First-principles data

| formula | space group | system | method | computed E_g [eV] | lab value |
|---|---|---|---|---|---|
| Zn₂Cd₂S₃Se | R3m | - | DFT-r2SCAN | 0.97 | - |
| WTiO4 | I-4m2 | - | DFT-PBEsol | 0.00 | - |
| Sn₄S₅Se₃ | Cm | -3.6% [010] uniaxial strain | HSE06@PBE | 0.90 | unstrained SnS1.25Se0.75 (alloy, P-3m1): optical gap = 1.71 eV (300 K, piezoreflectance) |
| TiZrBa₂O₆ | P4/mmm | (001) biaxial strain, ε = +2% | DFT-PBEsol | 2.07 | unstrained TiZrBa2O6 (alloy, Pm-3m): band gap = 3.3 eV (diffuse reflectance) |